When a 2D sheet of Bi1 Sb1 Se3 is calculated with PBEsol, the unit-cell parameter a is 4.051 Å, the cell parameter along the b axis is 7.034 Å, the mean distance to the closest neighbouring atom is 2.828 Å, the z_max − z_min of the atomic positions is 6.947 Å, the shortest Bi nearest-neighbour distance is 2.847 Å and the distance from bismuth to the furthest atom in its first coordination sphere is 3.027 Å.
When B1 N1 [P-6m2] ([11-20] axis strained uniaxially by +3%) is calculated with rev-vdW-DF2, the V/N is 9.0 A^3/atom. As measured, unstrained B1 N1 (F-43m) has a volume of 5.91 Å³/atom (diffraction).
When Al1 Ga1 Sb2 [R3m] is calculated with PBEsol, the calculated band gap is 0.28 eV.
We ran BLYP on a sheet of MoTe2 (-3% biaxial strain in its plane) and found that its DOS within ~0.2 eV of EF is 0.210 states/eV per atom, its strain energy is 24.01 meV/atom and its mean in-plane stress (σxx + σyy)/2 (negative in compression) is -3.414 N/m.
When Cu2 Ga1 In1 O4 [P-3m1] ([1-100] axis strained uniaxially by +2.4%) is calculated with MACE-MPA-0 (machine-learned potential), the lowest zone-center optical phonon frequency (negative if imaginary) is 38.15 cm-1.
When MoFe3Ge4 [R3] is calculated with MACE-MPA-0 (machine-learned potential), the K0 is 111 GPa.
When Cu2 O1 [Pn-3m] (under biaxial strain of +2.4% in the (110) plane) is calculated with PBE (remark: doubtful: the gap is so narrow that the bands may be inverted), the electron effective mass is 1.03 m_0. As measured, unstrained Cu2 O1 (cuprite, Pn-3m) has an electron mass of 0.99 m_e.
When As2 Ga6 P1 Sb3 [Pm] ([001] axis strained uniaxially by +1.5%) is calculated with HSE06 (remark: doubtful: the step to a band edge, which was taken from another method's bands, may not hold here), the calculated direct gap Eg,dir is 0.419 eV.
When As1 Cl3 [R-3] (external pressure of 1 GPa) is calculated with r2SCAN+D3(BJ) (remark: doubtful), the electron effective mass is 1.52 m_0.
When AlBiFe2O6 [R3] is calculated with PBEsol, the V/N is 10.8 A^3/atom.
When Ge9 Pb1 [C2] is calculated with PET-OMAD-S (machine-learned potential), the formation energy from the elements is 0.18 eV per atom.
We ran PBE on Mo1 S1 Ta1 Te3 [P3m1] ([1-100] axis strained uniaxially by -3.6%) and found that its DOS within ~0.2 eV of EF is 0.607 states/eV per atom.
We ran PBE on a 2D sheet of Bi3 Sb1 Se6 (remark: doubtful) and found that its ionization potential (IP) is 5.83 eV.
We ran r2SCAN+D4 on Ga1 In3 Se4 [Pm] (under uniaxial strain of -3.6% in the [100] direction, other dimensions fixed) and found that its hole eff. mass (directional harmonic avg.) is 0.239 m_0.
We ran PBEsol on Al1 In2 N4 Sc1 [P4mm] and found that its calculated band gap is 0.43 eV.
We ran PBE on a 2D sheet of Sb2 Se2 Te1 (in-plane strain: +4.5%, biaxial) and found that its strain energy is 28.77 meV/atom and its mean in-plane stress (σxx + σyy)/2 (negative in compression) is 3.183 N/m.
We ran PW91 on R-Nb2O5 ([100] axis strained uniaxially by +2%) and found that its electron effective mass is 0.64 m_0. When unstrained Nb2O5 (phase not stated) is measured, the electron mass is 3 m_e (density-of-states).
We ran SevenNet-0 (machine-learned potential) on B-Ta2O5 [C2/c] and found that its V/N is 12.4 A^3/atom. As measured, Ta2O5 (Pmmm) has a volume of 12.73 Å³/atom (diffraction).
We ran GFN1-xTB (tight binding) on ZnGa6SiN8 [Pm] (at 6 GPa) and found that its V/N is 12.0 A^3/atom.
When B2 Cd1 Sb1 Sc6 [P4/mmm] ([001] axis strained uniaxially by +2.4%) is calculated with PBEsol, the average transverse strain is -0.324 %.
When O3 W1 [Pm-3m] is calculated with PBEsol, the K0 is 247 GPa. When O3 W1 (P21/c) is measured, the bulk modulus is 27 GPa.
We ran PW91 on ferroelectric LiTaO3 [R3c] and found that its electron effective mass is 1.05 m_0.
When Ba3Fe2WO9 [P63mc] is calculated with r²SCAN, the total magnetic moment per atom is 0.00 μ_B/atom.
We ran rev-vdW-DF2 on H2 O4 Te1 [P2_12_12_1] and found that its electron effective mass is 0.58 m_0.